Calculated properties

Measurements on HgTe (F-43m) find a volume of 34.01 Å³/atom (diffraction). At the DFT-r2SCAN level, cinnabar-type HgTe shows a V/N of 32.7 A^3/atom.
At the DFT-r2SCAN level, LiCaTa2O4F [P-6c2] shows a V/N of 11.8 A^3/atom.
According to DFT-r2SCAN, MoRuB4 [Pmma] has a V/N of 9.1 A^3/atom.
According to HSE06+D3, hexagonal MoSe<sub>2</sub> [P6<sub>3</sub>/mmc] has a V/N of 18.8 A^3/atom.
At the HSEsol level, rhombohedral Al<sub>3</sub>SiBC<sub>2</sub> [R3m] shows a V/N of 11.4 A^3/atom.
According to DFT-r2SCAN, tetragonal InRhS<sub>3</sub> [I4<sub>1</sub>/amd] has a V/N of 20.9 A^3/atom.
According to DFT-r2SCAN, rhombohedral SiB<sub>2</sub>S<sub>3</sub> [R-3m] has a V/N of 32.9 A^3/atom.
According to r²SCAN0, orthorhombic Rb<sub>2</sub>HfO<sub>3</sub> [Cmc2<sub>1</sub>] has a V/N of 22.9 A^3/atom.
As measured, BiInO3 (Pnma) has a volume of 13.99 Å³/atom (diffraction). According to HSEsol, orthorhombic BiInO<sub>3</sub> [Pnma] has a V/N of 13.3 A^3/atom.
At the DFT-r2SCAN level, monoclinic Lu<sub>6</sub>WO<sub>12</sub> [P2<sub>1</sub>/c] shows a V/N of 12.9 A^3/atom.
According to DFT-r2SCAN, K2Na2LiIn5O10 [R-3m] has a V/N of 12.9 A^3/atom.
According to DFT-r2SCAN, orthorhombic Sc<sub>3</sub>ON<sub>2</sub> [Immm] has a V/N of 11.2 A^3/atom.